* Nb2Ta4CN2 in C2: PET-OMat-S (machine-learned potential) isotropic aggregate VS 2.889 km s⁻¹, elastic Debye temperature θD 401.9 K
* Rh2NdSi2 in I4/mmm, neutral vacant Rh site, 25 atoms/cell: DFT-PBE DOS within ~0.4 eV of EF 0.485 states/eV per atom
* Ga5As4Sb in R3m: DFT-PBEsol theoretical VBM–CBM gap 0.0 eV
* (11-20) CuCoHf2Ge2 surface in R3m, thickness t = 8.2 Å: DFT-r2SCAN (remark: doubtful: the gap is so narrow that the bands may be crossed or inverted) theoretical direct band gap 0.127 eV
* (0001) Ge surface in P6_3/mmc, thickness t = 5.0 Å: LDA (VWN) DOS within ~0.2 eV of EF 0.321 states/eV per atom
* ZnGaPS in R3m, (11-20) surface, 5.7 Å film: PET-MAD-S 1.6+D3(BJ) (machine-learned potential) E_surf 0.9 J/m²
* perovskite ZnKF3 in Pm-3m, Ga substitutional on Zn, 25% Ga substitution: DFT-PBEsol (remark: doubtful) net μ_spin per cell 0.406 Bohr magnetons, largest on-site spin moment 0.141 Bohr magnetons
* WSSe in R3m, 2D sheet, 2-layer: DFT (LDA) theoretical VBM–CBM gap 0.9 eV; vs measured: WSSe (R3m): optical gap 1.77 eV (film, 1 layer, 295 K, micro-photoluminescence peak)
* (110) CsCl-type AuCs surface, thickness t = 6.2 Å: HSE06@PBE theoretical VBM–CBM gap 2.1 eV; vs measured: bulk AuCs (Pm-3m): optical gap 2.6 eV (optical absorption)
* tetradymite-type Sb2SeTe2, 2D sheet, 3-layer: PBE+D3(BJ) average nearest-neighbor distance ⟨dNN⟩ 2.985 Å, thickness t measured between outermost atomic centres 26.65 Å, mean layer spacing 9.804 Å
* Ti3Zr2N5 in R-3m, O substitutional on N (next to 6 Ti), 20% O substitution: vdW-DF2 DOS within ~0.4 eV of EF 0.462 states/eV per atom
* Si3Ge3N8 in R-3m: DFT (LDA) V/N 9 Å³/atom
* TaNbC2 in P4/mmm, (110) surface, 6.7 Å film: DFT-PBEsol theoretical VBM–CBM gap 0.0 eV
* ZnHgMgTe3 in P3m1: HSE06@PBE theoretical largest eigenvalue gap in the neighborhood of the Fermi level 1.249 eV, theoretical HOMO-LUMO gap 1.249 eV
* (11-20) ZnMgO2 surface in P3m1, thickness t = 8.2 Å: PET-MAD-S 1.6 (machine-learned potential) E_surf 1.4 J/m²
* galena (PbS) in Fm-3m: PET-OMAD-S (machine-learned potential) formation enthalpy -0.6 eV atom⁻¹; vs measured: formation enthalpy -100.4 kJ/mol (298 K)
* T′-La2CuO4 in I4/mmm, (100) surface, 6.0 Å film: DFT-PBEsol (remark: doubtful) DOS within ~0.2 eV of EF 0.255 states/eV per atom
* MoW2Si6, film, in (001) orientation,, ~10 Å slab cut parallel to {100} of the tetragonal parent structure, with Ta occupying the outermost W sites: DFT-r2SCAN DOS within ~0.2 eV of EF 0.422 states/eV per atom
* Fe2Se3O9 in P6_3/m, neutral O self-interstitial, 28 atoms/cell: BLYP (remark: not the ground state) theoretical largest eigenvalue gap in the neighborhood of the Fermi level 0.226 eV, theoretical HOMO-LUMO gap 0.226 eV
* CdLiC12 in P6/mmm, Pb substitutional on Cd, 1 out of 4: vdW-DF-cx (remark: doubtful: it includes the strain energy of another functional's geometry) substitutional energy 1.1 eV
* MgSnN2 in P3m1, (11-20) surface, 6.9 Å film: DFT-PBE average nearest-neighbor distance ⟨dNN⟩ 2.025 Å, distance between the top and bottom atomic planes of the slab 5.282 Å, separation of the closest pair of atoms 1.960 Å
* (0001) A-type Y2O3 surface, thickness t = 5.9 Å: DFT-r2SCAN theoretical VBM–CBM gap 4.5 eV; vs measured: bulk Y2O3 (Ia-3): band gap 5.6 eV (approximate)
* Na3PS4, film, in (001) orientation,, thickness ≈ 14 Å, indices referred to the ordered cell: DFT-PBEsol cell length a 6.920 Å, average nearest-neighbor distance ⟨dNN⟩ 2.342 Å, thickness t measured between outermost atomic centres 12.89 Å
* Hf2ZrC3 in P-3m1, (10-10) surface, 11.3 Å film: optB88-vdW theoretical VBM–CBM gap 0.0 eV
* MgO in Fm-3m, neutral O vacancy, 32-atom cell, Mg-rich: DFT-r2SCAN formation energy 1.5 eV
* PbSiGe2 in P-4m2: revPBE theoretical VBM–CBM gap 0.0 eV
* Bi2Te3 in R-3m: HSE06@PBE theoretical VBM–CBM gap 0.5 eV; vs measured: band gap 0.13 eV (tetradymite-type, 300 K)
* GaIn3P4 in P-43m: DFT-PBE theoretical largest eigenvalue gap in the neighborhood of the Fermi level 0.620 eV, theoretical HOMO-LUMO gap 0.620 eV; vs measured: In0.75Ga0.25P (P63mc): band gap 1.6 eV (nanostructure, 10 K, photoluminescence assigned to band-to-band emission)
* In in Im-3m: PW91 V/N 27 Å³/atom; vs measured: In (I4/mmm): volume 26.14 Å³/atom (diffraction)
* delafossite AgAlO2 in R-3m, neutral O vacancy, 28-atom cell: HSE06@PBE theoretical largest eigenvalue gap in the neighborhood of the Fermi level 1.498 eV, theoretical HOMO-LUMO gap 1.498 eV; vs measured: undoped AgAlO2 (3-layer polytype, R-3m): band gap 3.2 eV (powder, diffuse reflectance)
* TaYO4 in P2_1: DFT-r2SCAN theoretical direct band gap 3.832 eV; vs measured: TaYO4 (C2/c): band gap 5.0 eV (transmittance)
* Pt4Os in R-3m: rev-vdW-DF2 DOS within ~0.4 eV of EF 1.146 states/eV per atom